Simulation summary

| compound | symmetry | system | functional | remark | result | experiment |
|---|---|---|---|---|---|---|
| L10 NiFe | P4/mmm | - | optB88-vdW | - | average DOS within approximately ±0.2 eV of the Fermi level 0.633 states/eV per atom; mean Fermi speed 4.691 10⁵ m/s; DOS spin polarization near E$_F$ -41.63 %; largest on-site spin moment 2.567 μ_B | NiFe (alloy, Fm-3m): ordered moment = 2.6 μB (for Fe, neutron diffuse scattering) |
| wurtzite InP | - | - | TASK | - | effective mass of electrons 0.12 m₀ | InP (P63mc): electron mass = 0.078 m_e (nanostructure, along c, magneto-photoluminescence up to 29 T) |
| bismuthinite (Bi$_2$S$_3$) | Pnma, orthorhombic | (001) in-plane biaxial strain of -2.4% | r²SCAN+D3(BJ) | - | strain energy per atom 7.569 meV per atom; average in-plane normal stress (+ tensile, − compressive) -2.054 GPa | - |
| rhombohedral PbSiGe$_2$ | R3m, rhombohedral | - | LDA+SOC | doubtful: it includes the strain energy of another functional's geometry | E$_f$ 0.24 eV/atom | - |
| cubic KAgVF$_6$ | F$\bar{4}$3m, cubic | - | GGA-PBEsol | - | net spin moment 0.11 μ_B/atom | - |
| rhombohedral InTe | R3m, rhombohedral | - | PBE+D3(BJ) | without LO-TO splitting | highest-frequency Γ mode without LO–TO splitting 201 cm⁻¹ | - |
| monoclinic Al$_7$N$_2$P$_3$As$_2$ | Cm, monoclinic | - | GGA-PBEsol | - | directional harmonic mean hole mass ⟨1/m$_h$*⟩⁻¹ 0.474 m₀ | - |
| monoclinic ordered Hf$_{0.5}$Ti$_{0.5}$O$_2$ | P2$_1$/c, monoclinic | - | GGA-PBEsol | - | E$_f$ -3.37 eV/atom | HfTiO4 (orthorhombic alpha-PbO2 type, disordered, Pbcn): formation enthalpy = -2034 kJ/mol (powder, 298 K, oxide-melt solution calorimetry with tabulated oxide enthalpies) |
| hexagonal MoC | P6$_3$/mmc, hexagonal | - | PET-MAD-S 1.6 (machine-learned potential) | - | volume 12.0 Å³ per atom | - |
| rhombohedral Al$_3$Ti$_2$ | R$\bar{3}$m, rhombohedral | - | SevenNet-l3i5 (machine-learned potential) | - | polycrystalline shear modulus in the Voigt-Reuss-Hill approximation 12.16 GPa; E$_{VRH}$ 34.67 GPa; elastic stiffness constant C$_{11}$ 83.44 GPa; elastic stiffness constant C$_{12}$ 73.38 GPa; elastic stiffness constant C$_{13}$ 62.92 GPa; elastic stiffness constant C$_{33}$ 152.4 GPa | - |
| Pt3Al | Pm-3m | - | LAK | - | average DOS within approximately ±0.2 eV of the Fermi level 0.681 states/eV per atom; mean Fermi speed 3.884 10⁵ m/s | - |
| rhombohedral AgPb$_4$Se$_4$S$_4$ | R3m, rhombohedral | - | PET-OMAD-S (machine-learned potential) | without LO-TO splitting | highest-frequency Γ mode without LO–TO splitting 301 cm⁻¹ | - |